First-principles data

Compound  Space group  Case  Theory  Result  measured
MgWO4  C2/c  sheet, 2 layers  HSE06+D3  calculated minimum direct band gap 5.636 eV  bulk MgWO4 (P2/c): band gap = 4.95 eV (77 K, excitation threshold of thermally stimulated luminescence)
YB2C2  I4/mcm  (101) surface, 10.6 Å film  hybrid DFT (HSE06)  work function Φ 2.98 eV  -